DFT results

crystal, space group, case, theory, remark, result, observed
fluorite CdF2, Fm-3m, at 4 GPa, PET-OMAD-S (machine-learned potential), -, volume 12.6 Å³ per atom, CdF2 (Fm-3m) at ambient pressure: volume 13.03 Å³/atom (diffraction)
GaInMgO4, Imma, -, DFT-LDA, -, volume 11.5 Å³ per atom, -
GeHfO8TiZr, I-4, uniaxial strain ∥ [001]: -1.5%, GGA-PBEsol, -, lattice constant a 4.924 Å; lattice constant c 10.27 Å; density 6.912 g/cm³; mean distance to the nearest neighbour 1.875 Å; shortest distance from Ti to its first shell of neighbours 1.857 Å; longest distance from Ti to its first shell of neighbours 1.857 Å, -
HfS4Si4Zr3, I4mm, -, MACE-MPA-0 (machine-learned potential), -, volume 16.7 Å³ per atom, -
cubic AlLaO3, -, -, vdW-DF, -, volume 11.4 Å³ per atom, volume 11.08 Å³/atom (diffraction)
F2Mg, P-3m1, -, WC, -, theoretical band gap 6.76 eV, F2Mg (P42/mnm): band gap 12.4 eV (reflectance)
La2LiNiSb4, P-4m2, ε_biax = +2% in the (100) plane, revPBE, -, density of states within about 0.2 eV of the Fermi level 0.450 states/eV per atom, -
CeZn5, P6/mmm, ε_biax = -1.2% in the (11-20) plane, RPBE+D3, doubtful, density of states within about 0.2 eV of the Fermi level 1.137 states/eV per atom; spin polarisation near the Fermi level 58.78 %, -
LiNbSe3, C2/m, -, GGA-PBE, doubtful: the gap is so narrow that the bands may be crossed or inverted, theoretical smallest direct gap 0.277 eV, -
MoN2Ti, P-3m1, -, GGA-PBE, -, mean Fermi velocity 3.589 10⁵ m/s, -
D022 Al3Nb, -, uniaxial strain ∥ [001]: +2.4%, GGA-PBEsol, without LO-TO splitting, top optical phonon 361 cm⁻¹, -
cubic CaTiO3, Pm-3m, at 6 GPa, PET-OMAD-S (machine-learned potential), -, lowest optical phonon at the zone centre (negative if imaginary) -113.6 cm⁻¹, -
MgCd2ZnS4, P3m1, +0.8% uniaxial strain along [11-20], GGA-PBEsol, -, mean transverse strain -0.279 %, -
defect chalcopyrite Al2CdTe4, I-4, -, r²SCAN, -, theoretical band gap 2.10 eV, -
ScAlN2, P3m1, -, MACE-MPA-0 (machine-learned potential), -, shear modulus (Hill average) 57.90 GPa; Young's modulus (Hill average) 155.2 GPa; elastic constant C11 266.5 GPa; elastic constant C12 121.0 GPa; elastic constant C13 123.6 GPa; elastic constant C33 201.1 GPa, -
Ga2SbBr, Cm, -, PET-OMAD-S+D3(BJ) (machine-learned potential), without LO-TO splitting, top optical phonon 253 cm⁻¹, -
Al4AsP3, Cm, "+3.6% biaxial strain in (001), no Poisson relaxation", GGA-PBE, -, lowest optical phonon at the zone centre (negative if imaginary) 99.99 cm⁻¹; mean electronic relative permittivity 8.768; long-wavelength refractive index (mean over directions) 2.961, -
cubic GeSe, -, -, GGA-PBE, -, energy of formation -0.25 eV per atom, "GeSe (Pnma): formation enthalpy -50.3 kJ/mol, or -0.261 eV/atom (298.15 K, fluorine combustion calorimetry)"
AgCu3O2, Cmce, ε_biax = +1% in the (001) plane, r2SCAN+D3(BJ), -, hole mass (harmonic mean over directions) 0.511 m_e, -
B2FeNi, Amm2, ε_biax = -1.5% in the (001) plane, DFT-LDA, -, net moment 0.17 μB per atom, -
cubic spinel CuO4Rh2, -, uniaxial strain ∥ [110]: -1.5%, AM05, doubtful, density of states within about 0.4 eV of the Fermi level 0.653 states/eV per atom; spin polarisation near the Fermi level -16.59 %, -
CuSScSe, Pmm2, -, WC, -, theoretical smallest direct gap 1.528 eV, -
CdZn5S3Se3, P3m1, +1.5% shear strain between [1-100] and [11-20], GGA-PBE, -, mean distance to the nearest neighbour 2.416 Å; shortest distance from Zn to its first shell of neighbours 2.346 Å; longest distance from Zn to its first shell of neighbours 2.480 Å, -
CdO6Zn5, P3m1, -, GGA-PBE, -, volume 13.1 Å³ per atom, -
InAlN2, P3m1, +2% biaxial strain in the (11-20) plane, GGA-PBE, -, "energy relative to the unstrained cell 9.940 meV/atom; mean in-plane stress, positive in tension 5.869 GPa", -
Ba2O6SnZr, Fm-3m, -, GGA-PBE, -, volume 14.9 Å³ per atom, -
NaNO2, Imm2, +2% uniaxial strain along [010], GGA-PBE, -, lattice constant a 3.610 Å; lattice constant b 5.585 Å; lattice constant c 5.591 Å; density 2.033 g/cm³; mean distance to the nearest neighbour 1.590 Å; shortest distance from N to its first shell of neighbours 1.274 Å, "NaNO2 (Imm2): a = 3.502, b = 5.379, c = 5.521 Å (30 K, diffraction, on the paper's own axes); unstrained NaNO2 (β, Imm2): density 2.168 g/cm³ (298 K)"
Ga3InS2Se2, P3m1, at 3 GPa, PET-OMAD-S+D3(BJ) (machine-learned potential), -, volume 21.3 Å³ per atom, -
MoFeGa, I4mm, -, GGA-PBEsol, doubtful, density of states within about 0.2 eV of the Fermi level 0.750 states/eV per atom; mean Fermi velocity 2.933 10⁵ m/s, -
LaCu2, P6/mmm, at 2 GPa, GGA-PBE, -, volume 20.4 Å³ per atom, LaCu2 (P6/mmm) at ambient pressure: volume 20.76 Å³/atom (diffraction)
KF, Fm-3m, -, PBE0, -, theoretical band gap 9.02 eV, "band gap 11.0 eV (NaCl structure, approximate value)"
CaV2O6, C2/m, at 6 GPa, HSEsol, -, theoretical band gap 3.80 eV, -